DFT-PBEsol gives Mn2CaSb2 [P-3m1] ((0001)-plane biaxial strain: -2.4%) an a of 4.251 Å, a c of 7.534 Å, a crystallographic density D_x of 5.541 g/cm³, a ⟨d_NN⟩ of 2.694 Å, a minimum first-shell distance around Sb of 2.584 Å and a longest Sb bond length in the first coordination shell of 2.672 Å. In experiments on unstrained Mn2CaSb2 (P-3m1), a = 4.52, c = 7.456 Å (single crystal, 120 K, single-crystal XRD).

HSE03 gives ordered Ge0.25Si0.75O2 [P2/m] ((010)-plane biaxial strain: +1%) a theoretical electronic band gap of 5.50 eV.

PET-OMat-S (machine-learned potential) predicts that Co3Ge2Se2 [R-3m] (+2.4% strain applied along the [0001] axis) has a volume of 15.2 Å3/atom.

DFT-PBE gives PbGaLa [P6_3/mmc] a density of states N(E) averaged over approximately E_F ± 0.2 eV of 0.354 states/eV per atom.